{"formula": "Pb4SSeTe2", "sg": "C2", "xc": "hybrid DFT (HSE06)", "remark": "doubtful: the cells may differ in a second way, such as a distortion that only some of them made, so their differences needn't come from the stated change", "calculated bandgap energy [eV]": 0.97}
{"formula": "tetragonal ordered Al0.6Ga0.4N", "sg": "I-4m2", "xc": "SevenNet-l3i5 (machine-learned potential)", "isotropic shear modulus μ (Hill approximation) [GPa]": 103.8, "Young's modulus E in the Hill approximation [GPa]": 262.9, "single-crystal elastic constant C11 [GPa]": 360.5, "single-crystal elastic constant C12 [GPa]": 51.17, "single-crystal elastic constant C13 [GPa]": 151.7, "single-crystal elastic constant C33 [GPa]": 261.8}
{"formula": "tetragonal YTaN2O", "sg": "P4mm", "case": "at 5 GPa", "xc": "hybrid DFT (HSE06)", "cell parameter a [Å]": 3.946, "unit-cell edge length c [Å]": 4.159, "density ρ [g/cm^3]": 8.047, "average nearest-neighbour interatomic distance [Å]": 2.014, "d_min(O–first shell) [Å]": 1.863, "d_max from O to its first coordination shell [Å]": 1.863}
{"formula": "orthorhombic CaScIrPt", "sg": "Amm2", "xc": "TM", "ΔHf [eV/atom]": -0.51}
{"formula": "tetragonal FeCu2Ga", "sg": "P4/mmm", "xc": "DFT (PBEsol)", "Poisson's ratio (Voigt–Reuss–Hill average)": 0.304, "aggregate compressional wave velocity VP [km s⁻¹]": 5.470, "shear sound speed (polycrystalline) [km s⁻¹]": 2.901, "Debye temperature (elastic) [K]": 424.8}
{"formula": "monoclinic Nb3PdO8", "sg": "Cm", "xc": "r2SCAN+rVV10", "ΔHf [eV/atom]": -2.38}
{"formula": "monoclinic C6F4S4", "sg": "P2_1/c", "xc": "evGW@r2SCAN", "calculated direct band gap [eV]": 3.560}
{"formula": "trigonal CrSn4C5", "sg": "P3m1", "xc": "r2SCAN+rVV10", "ΔHf [eV/atom]": 0.71}
{"formula": "orthorhombic ScOF", "sg": "Pmmn", "xc": "rev-vdW-DF2", "remark": "doubtful", "direction-averaged hole mass mh (harmonic mean) [m_e]": 1.403}
{"formula": "trigonal Ga5Al3Te3Se5", "sg": "P3m1", "case": "+3.6% shear strain between [11-20] and [1-100]", "xc": "rev-vdW-DF2", "remark": "doubtful: the gap is so narrow that the bands may be inverted", "electron band mass [m_e]": 0.12}
{"formula": "monoclinic HfZrPtS3Se3", "sg": "Cm", "xc": "TASK", "remark": "doubtful", "electron band mass [m_e]": 1.66}
{"formula": "monoclinic PbMgSSe", "sg": "P2/m", "xc": "OFR2", "remark": "doubtful: it includes the strain energy of another functional's geometry", "ΔHf [eV/atom]": -0.88}
{"formula": "orthorhombic C4H6N2S2Sn", "sg": "Pmmn", "case": "at 3 GPa", "xc": "SevenNet-0+D3(BJ) (machine-learned potential)", "V/N [Å³ per atom]": 11.5, "observed": "C4H6N2S2Sn (Pmmn) at ambient pressure: volume = 13.92 Å³/atom (174 K, diffraction)"}
{"formula": "CoTiAl6", "sg": "P-6m2", "xc": "DFT (PBEsol)", "density of states within about 0.2 eV of the Fermi energy [states/eV per atom]": 0.418}
{"formula": "orthorhombic Ca3SiO", "sg": "Imma", "case": "-2% uniaxial strain along [100]", "xc": "hybrid DFT (HSE06)", "V/N [Å³ per atom]": 20.6, "observed": "unstrained Ca3SiO (Pnma): volume = 20.98 Å³/atom (diffraction)"}
{"formula": "cubic Rb4MoS4", "sg": "P-43m", "case": "+1.2% shear strain between [110] and [001]", "xc": "DFT (r2SCAN)", "remark": "doubtful", "electron band mass [m_e]": 1.28}
{"formula": "orthorhombic Zr2Ag2Mg3Sn", "sg": "Fmmm", "case": "on the lattice of Zr2Ag2In3Sn", "xc": "hybrid DFT (HSE06)", "density of states within about 0.2 eV of the Fermi energy [states/eV per atom]": 0.545}
{"formula": "YbBiO2", "sg": "R-3m", "xc": "MACE-MPA-0 (machine-learned potential)", "single-crystal elastic constant C44 [GPa]": 27.42, "Poisson's ratio (Voigt–Reuss–Hill average)": 0.302, "aggregate compressional wave velocity VP [km s⁻¹]": 3.978, "shear sound speed (polycrystalline) [km s⁻¹]": 2.119, "Debye temperature (elastic) [K]": 267.9}
{"formula": "tetragonal Mn2IrCo2PdGa2", "sg": "P-4m2", "xc": "DFT (PBEsol)", "density of states within about 0.4 eV of the Fermi energy [states/eV per atom]": 0.468, "electron spin polarization in an energy window around EF [%]": 43.00, "max. atomic spin moment ms [μB]": 3.218}
{"formula": "monoclinic HfZrTiN3", "sg": "P2/m", "xc": "DFT-LDA", "calculated bandgap energy [eV]": 0.00}
{"formula": "rhombohedral TlMnF6", "sg": "R-3", "xc": "DFT (PBEsol)", "density ρ [g/cm^3]": 5.159, "average nearest-neighbour interatomic distance [Å]": 1.888, "cell parameter a [Å]": 5.385, "unit-cell edge length c [Å]": 14.35, "mean Mn-site bond distance (CN = 6) [Å]": 1.825}
{"formula": "SrHfSb2O8", "sg": "P-3m1", "xc": "DFT (PBEsol)", "density ρ [g/cm^3]": 5.270, "average nearest-neighbour interatomic distance [Å]": 1.957, "cell parameter a [Å]": 5.785, "unit-cell edge length c [Å]": 6.932, "mean Sb-site bond distance (CN = 4) [Å]": 1.883}
{"formula": "9R-BaSiO3", "xc": "SevenNet-0 (machine-learned potential)", "isotropic shear modulus μ (Hill approximation) [GPa]": 69.20, "Young's modulus E in the Hill approximation [GPa]": 174.9, "single-crystal elastic constant C11 [GPa]": 210.3, "single-crystal elastic constant C12 [GPa]": 90.33, "single-crystal elastic constant C13 [GPa]": 42.04, "single-crystal elastic constant C33 [GPa]": 352.8}
{"formula": "CaIrO3-type MgGeO3", "case": "-2% biaxial strain in the (100) plane", "xc": "rigid-ion Morse (force field)", "V/N [Å³ per atom]": 9.1, "observed": "unstrained MgGeO3 (C2/c): volume = 10.88 Å³/atom (293 K, diffraction)"}